DFT results

crystal & space group & system & method & remark & result & expt. \\
\hline
NiAs-type AlAs & - & tin-on-aluminum substitution (SnAl), 1 of 18 replaced & BEEF-vdW & doubtful: it includes the strain energy of another functional's geometry & ΔE$_{sub}$ 1.07 eV & - \\
ZrPt$_6$Zn$_5$ & Cmmm, orthorhombic & (0 1 0) surface plane, 6.0 Å thick & DFT-PBEsol & - & electron work function 4.80 eV & - \\
W$_2$S$_3$Se & P3m1, trigonal & neutral missing selenium atom (VSe), periodic cell with 24 atoms & r²SCAN+D3(BJ) & - & average outward movement of the atoms coordinating the defect site -0.065 angstrom; greatest distance moved by any host atom 0.081 angstrom & - \\
Ti$_2$Al & P$\bar{6}$2m, hexagonal & (10$\bar{1}$0) surface plane, 4.3 Å thick & MEAM (force field) & - & surface energy 1.90 J m⁻² & - \\
Sr$_2$Au$_3$Ga & Pmm2, orthorhombic & - & DFT (LDA) & - & density of states within about 0.4 eV of the Fermi energy 0.519 states/eV per atom & - \\
CaAg$_2$ZnF$_8$ & C2/m, monoclinic & (0 1 0) surface plane, 3.4 Å thick & r²SCAN+D3(BJ) & - & surface energy 0.45 J m⁻² & - \\
CaMgCu2P2 & P-3m1 & neutral P interstitial, 24-atom cell & DFT (LDA) & - & density of states within about 0.4 eV of the Fermi energy 0.252 states/eV per atom & - \\
VMoN2 & P-6m2 & - & HSE12s & - & calculated E$_{gap}$ 0.00 eV & - \\
HfZr$_2$TaS$_8$ & C2/m, monoclinic & phosphorus-on-sulfur substitution (PS) (site 3 of 4), 1 of 16 replaced & rev-vdW-DF2 & - & density of states within about 0.4 eV of the Fermi energy 0.338 states/eV per atom & - \\
RhTe6I3 & R-3c & Ni substituting for Rh, 1 in 4 & MACE-MPA-0 (machine-learned potential) & doubtful: it includes the strain energy of another functional's geometry & ΔE$_{sub}$ 1.22 eV & - \\
Pb2Sn2SSe3 & P4mm & - & HLE16 & - & directionally averaged hole effective mass (harmonic mean) 0.173 mₑ & - \\
In$_3$Se$_4$ & Fd$\bar{3}$m, cubic & - & rMS-RPBEl & - & formation energy -0.39 eV atom⁻¹ & - \\
Be$_3$CdZn$_3$S$_7$ & R3m, rhombohedral & neutral lithium at an interstitial site (Li$_\text{i}$), 42-atom supercell, elemental reference states & SevenNet-l3i5 (machine-learned potential) & - & defect formation enthalpy ΔH$_f$ -1.26 eV & - \\
Ta3Ge2 & P4/mbm & - & DFT-r2SCAN & - & lattice parameter a 6.821 angstrom; c 3.540 angstrom & - \\
Mo2SSe2Te & - & neutral Mo vacancy (next to 2 S, 2 Se and 2 Te) in a sheet, 36-atom cell, from the pure elements & mBEEF & doubtful: it includes the strain energy of another functional's geometry & defect formation enthalpy ΔH$_f$ 5.42 eV & - \\
calcium titanate-type MgAl$_2$O$_4$ & - & platinum-on-magnesium substitution (PtMg), 1 of 6 replaced & B1WC & - & calculated largest gap near E$_F$ 3.589 eV; calculated energy of the lowest unoccupied state relative to the highest occupied state 3.589 eV & - \\
H$_4$NF & P$\bar{4}$3m, cubic & - & vdW-DF3-opt2 & - & polycrystalline longitudinal sound velocity 6.976 km/s; polycrystalline transverse sound velocity 3.759 km/s; elastic-constant Debye temperature T$_D$ 695.1 K & - \\
YbPdZn & Pnma, orthorhombic & (0 0 1) surface plane, 3.9 Å thick & DFT-r2SCAN & - & surface energy 1.12 J m⁻² & - \\
Cu$_3$Nb$_2$O$_8$ & P$\bar{1}$, triclinic & - & DFT-PBEsol & not the ground state & calculated E$_{gap}$ 0.00 eV & Cu3Nb2O8 (P-1): band gap 2.5 eV (film, 145 nm, 295 K, UV-vis absorption edge) \\
Al$_5$As$_2$Sb$_3$ & R3m, rhombohedral & - & SOGGA & doubtful & direction-averaged optical dielectric constant 11.72; mean long-wavelength refractive index 3.423 & - \\
In2Al2PAs3 & P-4m2 & - & DFT (LDA) & - & calculated largest gap near E$_F$ 0.712 eV; calculated energy of the lowest unoccupied state relative to the highest occupied state 0.712 eV & - \\
ZrAuIn & P63/mmc & - & BLYP & - & density of states within about 0.2 eV of the Fermi energy 0.380 states/eV per atom & - \\
Rb$_2$NiH$_4$ & I4/mmm, tetragonal & (1 0 0) surface plane, 5.9 Å thick & GAM & - & surface energy 0.22 J m⁻² & - \\
YZr$_2$N$_3$ & P$\bar{3}$m1, trigonal & - & DFT-HSE06 & - & density of states within about 0.4 eV of the Fermi energy 0.241 states/eV per atom & - \\
Al$_6$AsSb$_5$ & C2, monoclinic & (1 0 0) surface plane, 12.9 Å thick & HSE12 & - & CBM depth below vacuum 4.00 eV & - \\
Ba$_2$ZrSnO$_6$ & Fm$\bar{3}$m, cubic & bismuth-on-tin substitution (BiSn), 1 of 4 replaced & SOGGA & - & ΔE$_{sub}$ 3.31 eV & - \\
Ag$_7$AuAlGeSb & Cm, monoclinic & - & DFT-PBEsol & - & density of states within about 0.4 eV of the Fermi energy 0.314 states/eV per atom; G$_H$ 23.30 GPa; Young's modulus (Voigt–Reuss–Hill average) 65.24 GPa; highest Gamma-point phonon wavenumber of the calculated cell 212.6 1/cm; ΔH$_{mix}$ relative to Ag$_7$AuAl$_2$Sb (Cm) and Ag$_7$AuGe$_2$Sb (Cm) 1.707 meV/atom; Hill-averaged Poisson ratio 0.400 & - \\
ZnSiO$_3$ ilmenite & - & rhodium-on-silicon substitution (RhSi), 1 of 8 replaced & DFT-r2SCAN & - & ΔE$_{sub}$ 6.87 eV & - \\
Mg$_2$Cd$_4$SSe$_5$ & P1, triclinic & - & HLE17 & - & directionally averaged hole effective mass (harmonic mean) 0.546 mₑ & - \\
CdSnO3 & R3c & (11-20) surface, 5.5 Å film & DFT-r2SCAN & - & CBM depth below vacuum 5.09 eV & - \\
ilmenite-type CuVO$_3$ & R$\bar{3}$, rhombohedral & lead-on-vanadium substitution (Pb$_\text{V}$), 1 of 8 replaced & DFT-HSE06 & doubtful: the cells may be in different spin or electronic states, so their differences needn't come from the stated change & calculated largest gap near E$_F$ 0.469 eV; calculated energy of the lowest unoccupied state relative to the highest occupied state 0.134 eV; maximum local spin moment 0.773 Bohr magnetons & - \\
MnGaGe & I4/mmm & - & DFT-PBEsol & - & minimum optical phonon frequency ω$_{min}$ at the Γ point (imaginary modes negative) 102.8 1/cm & - \\